Simulation summary

Within r2SCAN, LiZrRhSn in F-43m is found to have a Poisson's ratio (Hill average) of 0.277, a longitudinal speed of sound in a polycrystal of 5.367 km/s, a transverse speed of sound in a polycrystal of 2.983 km/s and an elastic Debye temperature of 386.3 K. Within LDA, PtSe2O8 in C2/m (on the lattice of PtS2O8) is found to have a calculated smallest direct gap of 1.825 eV. tetragonal Ge2 Hf2 Nb1 in P4/mbm was studied in MACE-MPA-0 (machine-learned potential), where its elastic constant C44 equals 112.3 GPa, its Poisson's ratio (Hill average) equals 0.240, its longitudinal speed of sound in a polycrystal equals 5.057 km/s, its transverse speed of sound in a polycrystal equals 2.958 km/s and its elastic Debye temperature equals 373.0 K. trigonal Cs1 Mn1 O6 Os1 in P312 was studied in HSE06, where its calculated band gap equals 1.4 eV. Within PBEsol, orthorhombic As1 Ga3 In3 Sb5 in Pmm2 is found to have a calculated band gap of 0.0 eV. monoclinic ordered Mg0.5Hg0.5S in P21/m was studied in HSE06, where its calculated band gap equals 2.2 eV. Within r2SCAN, trigonal Hg6 S2 Se1 Te3 in P3m1 (remark: doubtful) is found to have a volume of 31 Å³ per atom. Sc3TiSn2N2 in P3m1 was studied in r2SCAN, where its volume equals 16 Å³ per atom. Within r2SCAN, monoclinic silver orthoarsenate in C2/c is found to have a volume of 15 Å³ per atom. Measurements on Ag3AsO4 (P-43n) find a volume of 14.31 Å³/atom (diffraction). Within r2SCAN, tetragonal Al2 Ga1 N5 Tl2 in I-4m2 is found to have a volume of 13 Å³ per atom. tetragonal Cu1 Pd1 V3 in I4mm ((001)-plane biaxial strain: +3%, cell clamped out of plane) was studied in MS1, where its density of states within about 0.2 eV of the Fermi level equals 0.836 states/eV per atom. tetragonal Mg2 N4 Si1 Sn1 in I-42m (3 GPa) was studied in r2SCAN, where its electron effective mass equals 0.26 electron masses. rock-salt YAs in Fm-3m was studied in PET-MAD-S 1.6 (machine-learned potential), where its shear modulus (Hill average) equals 52.70 GPa, its Young's modulus (Hill average) equals 128.2 GPa, its elastic constant C11 equals 180.3 GPa, its elastic constant C12 equals 23.00 GPa, its elastic constant C44 equals 40.09 GPa and its Poisson's ratio (Hill average) equals 0.217. Within AM05, orthorhombic ordered ScSn0.75Ge0.25 in Pmm2 (ε_[001] = -3%, uniaxial) is found to have a density of states within about 0.2 eV of the Fermi level of 0.594 states/eV per atom. Within vdW-DF-cx, orthorhombic Pt1 Ru3 in Imm2 is found to have a density of states within about 0.2 eV of the Fermi level of 1.092 states/eV per atom and a mean Fermi velocity of 3.851 10⁵ m/s. Within PBEsol, Fr3CuAg2As2 in C2/m (remark: doubtful) is found to have a mean electronic relative permittivity of 7.931 and a long-wavelength refractive index (mean over directions) of 2.816. Rh2Mg2Sn in P-3m1 was studied in PET-OMAD-S (machine-learned potential), where its elastic constant C44 equals 34.18 GPa, its Poisson's ratio (Hill average) equals 0.322, its longitudinal speed of sound in a polycrystal equals 4.740 km/s, its transverse speed of sound in a polycrystal equals 2.427 km/s and its elastic Debye temperature equals 307.9 K. Within LAK, trigonal As2 Ga3 N1 in P3m1 is found to have a density of states within about 0.4 eV of the Fermi level of 0.066 states/eV per atom. Within r2SCAN+D3(BJ), monoclinic C18H8N4O2 in C2/m (uniaxial [100] strain of +2%, laterally clamped) (remark: doubtful) is found to have a hole mass (harmonic mean over directions) of 1.950 m_e. orthorhombic Co1 Ni4 Pt3 in Imm2 ((100) in-plane biaxial strain of +2%) was studied in HISS (remark: doubtful: the cells may be in different spin or electronic states, so their differences needn't come from the stated change), where its density of states within about 0.2 eV of the Fermi level equals 0.254 states/eV per atom, its spin polarisation near the Fermi level equals -33.58 % and its largest spin moment on one atom equals 2.426 μB. Zr2PtS6 in P-3m1 was studied in LDA, where its hole mass (harmonic mean over directions) equals 1.156 m_e. Hf3Ga2 in P4/mbm (+2% biaxial strain in the (001) plane) was studied in r2SCAN (remark: doubtful), where its energy relative to the unstrained cell equals 3.288 meV/atom. Within r2SCAN, orthorhombic ordered Ga0.5Al0.5N in Pmm2 is found to have a formation energy of -1.2 eV per atom. Within r2SCAN, hexagonal Ga1 Ni2 Y1 in P63/mmc is found to have a formation energy of -0.6 eV per atom.